Calculated properties

tetragonal ordered Ge₀.₅Si₂.₅N₄ in I4̄, +4.5% biaxial strain in the (100) plane; optB88-vdW; mean electron mass 0.82 m_e
tetragonal ordered Sn₀.₅Ge₀.₂₅Si₀.₂₅ in P4̄m2, -1.5% biaxial strain in the (001) plane, other dimensions held; PBE+D3 (remark: doubtful: the k-mesh, or the interpolation on it, may be too coarse; without LO-TO splitting); top optical phonon 329 cm-1
cubic CuAlCr₄S₈ (copper aluminum chromium sulfide) in F4̄3m, -0.75% biaxial strain in the (001) plane; DFT (PBE); largest spin moment on one atom 2.656 μB; energy relative to the unstrained cell 0.910 meV/atom; mean in-plane stress, positive in tension -1.100 GPa; vs experimental value: unstrained CuAlCr4S8 (F-43m): ordered moment 2.2 μB (for Cr, 2 K, powder neutron diffraction)
monoclinic In₃P₂As in Cc; DFT (PBEsol); calculated band gap 0.23 eV
trigonal In₂Al₃BN₆ in P3m1; DFT (r2SCAN); mean electron mass 0.25 m_e
monoclinic In₂Ga₂AlP₅ (indium gallium aluminum phosphide) in Cm; HSE06@PBE; calculated band gap 2.14 eV
orthorhombic FeCoPtNi intermetallic in Pmmm; SevenNet-l3i5 (machine-learned potential); bulk modulus 203 GPa
tetragonal BaCaTi₂O₆ (barium calcium titanium oxide) in P4mm, +1.5% biaxial strain in the (001) plane; GW (G0W0 from PBE); calculated band gap 3.25 eV
cubic MnFeCo₆ intermetallic in Fm3̄m; DFT (PBE); elastic constant C44 126.2 GPa; largest spin moment on one atom 2.627 μB; Poisson's ratio (Hill average) 0.273; longitudinal speed of sound in a polycrystal 5.467 km/s; transverse speed of sound in a polycrystal 3.055 km/s; elastic Debye temperature 453.7 K
Al in Fm-3m, at 3 GPa; r2SCAN+D4; density of states within about 0.2 eV of the Fermi level 0.331 states/eV per atom; mean Fermi velocity 15.51 10⁵ m/s
Ca2HfSnO6 in Fm-3m; DFT (PBE); density 5.759 g/cm³; mean distance to the nearest neighbour 2.209 Å; lattice constant a 8.173 Å; mean distance from the Ca site to its 12 nearest neighbours 2.890 Å
rhombohedral cesium hexafluorobromate in R3̄, -2.25% uniaxial strain along [0001], other dimensions held; PBE+D3(BJ); calculated band gap 3.97 eV
hexagonal WSTe in P6̄m2, at 1.5 GPa; PBE0 (remark: doubtful: the step to a band edge, which was taken from another method's bands, may not hold here); calculated band gap 1.03 eV
cubic MnRu₂Ge (manganese ruthenium germanide) in Fm3̄m; DFT (r2SCAN) (remark: not the ground state); density of states within about 0.2 eV of the Fermi level 0.604 states/eV per atom; mean Fermi velocity 3.390 10⁵ m/s; spin polarisation near the Fermi level 89.58 %; largest spin moment on one atom 3.264 μB; vs experimental value: ordered moment 3.8 μB (for Mn, neutron diffraction)
ilmenite-type calcium stannate; HSE06@PBE; calculated band gap 4.75 eV; vs experimental value: band gap 4.4 eV (powder, optical absorption)
orthorhombic ScVGaAs (scandium vanadium gallium arsenide) in Pmn2₁, at 8 GPa; DFT (PBEsol); longest distance from As to its first shell of neighbours 3.164 Å; change in volume -5.600 %
orthorhombic GaAl₂Bi₃ intermetallic in Imm2, on the lattice of GaAl2Sb3; DFT (r2SCAN); mean distance to the nearest neighbour 2.668 Å; mean distance from the Bi site to its 4 nearest neighbours 2.671 Å
monoclinic RuFeTe₄ (ruthenium iron telluride) in P2/m; DFT (LDA); lowest optical phonon at the zone centre (negative if imaginary) 108.6 cm⁻¹
triclinic ordered BeSe₀.₇₅S₁.₂₅ in P1; HSE06@PBE; calculated smallest direct gap 1.678 eV
tetragonal KLaAu₄O₈ (potassium lanthanum gold oxide) in I4̄, +2% biaxial strain in the (001) plane, other dimensions held; DFT (PBEsol); mean distance to the nearest neighbour 2.102 Å; shortest distance from O to its first shell of neighbours 2.009 Å; longest distance from O to its first shell of neighbours 2.021 Å
tetragonal KCuVN₂ (potassium copper vanadium nitride) in P4̄m2; DFT (PBEsol); lattice constant a 3.491 Å; lattice constant c 6.144 Å; density 4.028 g/cm³; mean distance to the nearest neighbour 2.133 Å; shortest distance from N to its first shell of neighbours 1.975 Å; longest distance from N to its first shell of neighbours 1.975 Å
rock-salt germanium selenide in Fm3̄m; SCAN (remark: doubtful: it includes the strain energy of another functional's geometry); energy of formation -0.17 eV/atom; vs experimental value: GeSe (Pnma): formation enthalpy -50.3 kJ/mol (298.15 K, fluorine combustion calorimetry)
trigonal TaSi₃C₄ in P3m1; DFT (PBE); density 5.658 g/cm³; mean distance to the nearest neighbour 1.931 Å; lattice constant a 3.154 Å; lattice constant c 10.67 Å; mean distance from the Ta site to its 4 nearest neighbours 2.079 Å
orthorhombic BaPbHfZrO₆ in Pmmm, -2% uniaxial strain along [010]; DFT (r2SCAN); energy relative to the unstrained cell 4.304 meV/atom; uniaxial stress, positive in tension -4.764 GPa